Hg2OI (C2/c): calculated and measured properties

### Volume
| source | value | notes |
|---|---|---|
| r²SCAN+rVV10 | 25.16 Å³/atom | calculated |
| PBE | 28.13 Å³/atom | calculated |
| PET-MAD-S 1.6+D3(BJ) (machine-learned potential) | 25.3 Å³/atom | calculated |
| r2SCAN | 26.12 Å³/atom | calculated |
| PBE+D3(BJ) | 25.77 Å³/atom | calculated |
| LDA | 24.24 Å³/atom | calculated |
| lab | 25.21 Å³/atom | diffraction |